Q: What does PBE0@PBE give for Cd₂PI (space group R3m, No. 160) (biaxially strained by +1.5% in the (0001) plane)?
A: The calculated Eg^dir is 1.482 eV.

Task: estimate the PBEsol result for Li₂TaSbO₆ (space group R3, No. 146) (remark: doubtful).
Answer: harmonic average of the effective mass of holes over crystal directions 2.323 m₀

Q: What does PBEsol give for SiGe (space group I4̄m2, No. 119)?
A: The mass density is 5.032 g/cc, the mean NN distance is 2.558 angstrom, the a is 4.930 angstrom, the cell parameter along the c axis is 2.735 angstrom and the mean Si-site bond distance (CN = 6) is 2.617 angstrom.

Q: What does LDA give for Mg2SiO4 (space group P-3m1) (+2% uniaxial strain along [0001])?
A: The harmonic average of the effective mass of holes over crystal directions is 3.486 m₀, the energy relative to the unstrained structure is 4.002 meV/atom and the uniaxial stress (tension positive) is 6.619 GPa.

Task: estimate the PBE result for BaPbHf₂O₆ (space group P4/mmm, No. 123).
Answer: calculated Eg^dir 3.579 eV

Task: estimate the AM05 result for TaMo3C4 (space group Pm-3m) (remark: doubtful).
Answer: mean density of states in a window of roughly ±0.2 eV centred on EF 0.551 states/eV per atom and elastic tensor component C11 754.5 GPa

When unstrained BN (F-43m) is measured, the volume is 5.91 Å³/atom (diffraction).
Q: What does PET-MAD-S 1.6 (machine-learned potential) give for wurtzite BN (biaxially strained by -3% in the (0001) plane)?
A: The volume is 5.6 Å³/atom.

Q: What does PBEsol give for MoNbTi₂O₈ (space group C2/m, No. 12) (at 4 gigapascals)?
A: The volume is 10.7 Å³/atom.